Simulation summary

| Compound | Space group | Case | Method | Remark | Result | experimental value |
|---|---|---|---|---|---|---|
| CrAl₂C₂ | C2 | (40-1) facet | r²SCAN | - | surface energy 1.8 J/m² | - |
| LiScTiO₄ | P4₁22 | - | DD-r2SCANH | - | excess of the least direct gap over the band gap by DD-r2SCANH 0.00 eV | - |
| V5Mn4Fe2 | I4/mmm | (107) surface | r²SCAN | - | surface energy 2.5 J/m² | - |
| Ta6NiOs | Pm-3 | - | r²SCAN | - | bulk modulus 237 GPa | - |
| SrB3C3 | Pm-3n | - | r²SCAN | - | volume 8 Å³ per atom | - |
| AgBe₄Au₇O₁₆ | C2/m | - | r²SCAN | - | electronic permittivity by r2SCAN 6.49 | - |
| corundum-type V₂O₃ | R-3c | - | r2SCANh | - | calculated band gap 1.4 eV | V2O3 (phase not stated): band gap = 0.6 eV (approximate, insulating phase below about 150 K) |
| Ti₂AuO | P6₃/mmc | (10-11) facet | r²SCAN | - | surface energy 1.2 J/m² | - |
| Zn₂Ta₂O₇ | C2/m | - | r2SCANh | - | formation energy -2.5 eV per atom | - |
| VWMn₂Si₈ | Pmmm | - | r²SCAN | - | shear modulus 168 GPa; Young's modulus 394 GPa | - |
| LaOs₄B₄ | P4₂/n | (310) facet | r²SCAN | - | work function 4.4 eV | - |
| KLa₄AsTe₄ | R-3m | - | r²SCAN | - | shear modulus 24 GPa; Young's modulus 60 GPa | - |
| HgTe₇ | P3₁21 | - | HSE06 | - | calculated least direct gap 1.20 eV | - |
| HfAl₄C₄ | P-3m1 | temperature: 300 | Boltzmann equation in PET-MAD, on a structure that the potential relaxed and DFT didn't | without scattering by electrons | mean lattice thermal conductivity at 300 K by the Boltzmann equation in a learned potential 24.20 W/(m K); lattice thermal conductivity in its best direction at 300 K by the Boltzmann equation in a learned potential 32.55 W/(m K); lattice thermal conductivity in its worst direction at 300 K by the Boltzmann equation in a learned potential 7.49 W/(m K); ratio of the best direction's lattice thermal conductivity to the worst's at 300 K by the Boltzmann equation in a learned potential 4.34; mean lattice thermal conductivity with one isotope of each element at 300 K by the Boltzmann equation in a learned potential 24.38 W/(m K); lattice thermal conductivity along a at 300 K by the Boltzmann equation in a learned potential 32.55 W/(m K) | - |
| Zr₈O₃N₂ | C2/m | V_N⁰ | r²SCAN | - | change of the net moment by a vacancy 0.00 μB | - |
| Zn₃(BO₃)₂ | Pnnm | - | r²SCAN | - | shear modulus 56 GPa; Young's modulus 151 GPa | - |
| LaCdAsSe | Pmmn | (102) facet | r2SCAN+rVV10 | - | ionization potential 4.7 eV | - |
| CaGd3N4 | Pm-3m | - | r²SCAN | - | density 7.76 g/cm³; energy above competing phases 72 meV/atom; cohesive energy 5.64 eV/atom; states at Fermi level 0.32 per eV per atom | - |
| Zn₂Ti₃O₈ | P-1 | (100) facet | r²SCAN | - | surface energy 1.1 J/m² | - |
| RbNaAgSeCl | Cmc2₁ | - | optB86b-vdW | - | calculated band gap 0.3 eV | - |
| NaZnAs | P4/nmm | - | HSE06 | - | volume 21 Å³ per atom | - |
| Heusler YAu2In | Fm-3m | - | r²SCAN | - | shear modulus 24 GPa; Young's modulus 67 GPa | - |
| Mg₃Hf₅O₁₃ | P-1 | (10-2) facet | r²SCAN | - | surface energy 1.4 J/m² | - |
| InSnF₅ | P2/c | - | derived from HSE06, and from the study of self-trapping (r2SCAN+rVV10, with the carrier's self-interaction removed), with any spin-orbit correction | - | calculated band gap, with any spin-orbit shift, less the depth of the self-trapped hole's level 1.64 eV | - |
| monteponite (CdO) | - | - | r²SCAN | - | density 8.18 g/cm³; energy above competing phases -338 meV/atom; cohesive energy 3.19 eV/atom | density = 8150 kg/m³ (cubic, 298 K), cohesive energy = 148 kcal/mol |
| Hf₃As₂ | Pnma | - | r²SCAN | - | shear modulus 73 GPa; Young's modulus 187 GPa | - |
| Tl₂In₂SeS₃ | Fmm2 | - | the study of doping limits (r2SCAN+rVV10, against HSE06's band edges) | - | p-type doping limit above the valence-band top -0.54 eV; n-type doping limit below the conduction-band bottom -0.10 eV | - |
| Sr₄Hf₃Si(BO₃)₈ | R-3 | - | r2SCAN+rVV10 | - | net magnetic moment 0.0 μB per atom | - |
| D019 Fe3Sn | P63/mmc | - | r²SCAN | - | largest atomic moment 2.78 μB; magnetisation 1.64 T; size of the spin polarisation at Fermi level 31 %; lead of parallel spins over the best other order 49 meV per magnetic atom | ordered moment = 2.27 μB (single crystal, for Fe, 2 K, SQUID saturation magnetisation per Fe), saturation magnetisation = 1.48 T (300 K) |
| VRe₂ | I4/mmm | - | r²SCAN | - | volume 14 Å³ per atom | - |
| BaHfW₂O₆ | Amm2 | - | r²SCAN | - | formation energy -2.6 eV per atom | - |
| Rh5Cd2SiB2 | Pmmm | - | r²SCAN | - | volume 13 Å³ per atom | - |